[DFT-PBE] lanthanum lutetium oxide LaLuO3 (C2/m), -1.5% strain applied along the [010] axis: mean electron effective mass = 1.29 m_e
[DFT-PBEsol] CrPO5 (P4/n) (remark: doubtful): hole mass (harmonic mean over directions) = 6.161 m_e
[DFT-PBE] intermetallic Mn3Co3Pt2 (P4mm), -1.2% strain applied along the [110] axis (remark: not the ground state): volume = 13 Å³/atom
[optB88-vdW] TaReS2Se2 (P3m1): density of states within about 0.2 eV of the Fermi level = 0.754 states/eV per atom
[DFT-PBEsol] lithium vanadium bismuth oxide Li2VBiO6 (R3), (0001) biaxial strain, ε = +1%: strain normal to the (0001) plane = -0.310 %
[DFT-r2SCAN] Ag3BO3 (R32), -2.4% strain applied along the [0001] axis: volume = 13 Å³/atom; vs experiment: unstrained Ag3BO3 (R32): volume = 13.59 Å³/atom (diffraction)
[DFT-PBE] Mg3SeTe2 (P3m1) (remark: without LO-TO splitting): highest zone-center phonon frequency = 292 cm-1
[DFT-PBEsol] NiCo2O4 (Fd-3m): formation energy = -1.0 eV/atom